DFT results

Task: estimate the PBEsol+D3(BJ) result for GaB3N2P2 in #25 (remark: without LO-TO splitting).
Answer: highest phonon wavenumber at q = 0 (without LO–TO splitting) 1463 1/cm

Task: estimate the DFT-LDA result for Ti2N2ClBr in Pmm2 (+1.5% biaxial strain in the (001) plane) (remark: without LO-TO splitting).
Answer: highest phonon wavenumber at q = 0 (without LO–TO splitting) 638 1/cm

Q: What does DFT (PBEsol) give for strontium titanate in #99 (using the BaTiO3 cell parameters) (remark: without LO-TO splitting)?
A: The highest phonon wavenumber at q = 0 (without LO–TO splitting) is 562 1/cm.
In experiments on unstrained SrTiO3 (cubic perovskite, Pm-3m), the highest zone-centre phonon is 546.1 cm⁻¹ (single crystal, 300 K, FTIR reflectivity).

Q: What does MACE-MPA-0 (machine-learned potential) give for HfTiCN in #123 (remark: without LO-TO splitting)?
A: The highest phonon wavenumber at q = 0 (without LO–TO splitting) is 558 1/cm.

Q: What does SevenNet-l3i5 (machine-learned potential) give for GeTi2O4 in #227 (remark: without LO-TO splitting)?
A: The highest phonon wavenumber at q = 0 (without LO–TO splitting) is 404 1/cm.

Task: estimate the MACE-MPA-0 (machine-learned potential) result for Nb4IrCu3 in P4/mmm (remark: without LO-TO splitting).
Answer: highest phonon wavenumber at q = 0 (without LO–TO splitting) 224 1/cm

Q: What does CHGNet 0.3.0 (machine-learned potential) give for WMnBaSiO6 in #216 (remark: without LO-TO splitting)?
A: The highest phonon wavenumber at q = 0 (without LO–TO splitting) is 825 1/cm.

Task: estimate the PET-MAD-S 1.6 (machine-learned potential) result for NbMoCN in #25 (remark: without LO-TO splitting).
Answer: highest phonon wavenumber at q = 0 (without LO–TO splitting) 664 1/cm

Q: What does PBE+D3(BJ) give for Mo2Se3Te in #156 (-1.5% (0001) biaxial strain) (remark: without LO-TO splitting)?
A: The highest phonon wavenumber at q = 0 (without LO–TO splitting) is 347 1/cm.

Q: What does MACE-MPA-0+D3(BJ) (machine-learned potential) give for GaInPSb in #156 (remark: without LO-TO splitting)?
A: The highest phonon wavenumber at q = 0 (without LO–TO splitting) is 332 1/cm.

Task: estimate the DFT-LDA result for GeSi5 in #44 (at a pressure of 4 GPa) (remark: without LO-TO splitting).
Answer: highest phonon wavenumber at q = 0 (without LO–TO splitting) 533 1/cm

Q: What does DFT (PBE) give for a nanosheet of tungsten ditelluride (remark: without LO-TO splitting)?
A: The highest phonon wavenumber at q = 0 (without LO–TO splitting) is 240 1/cm.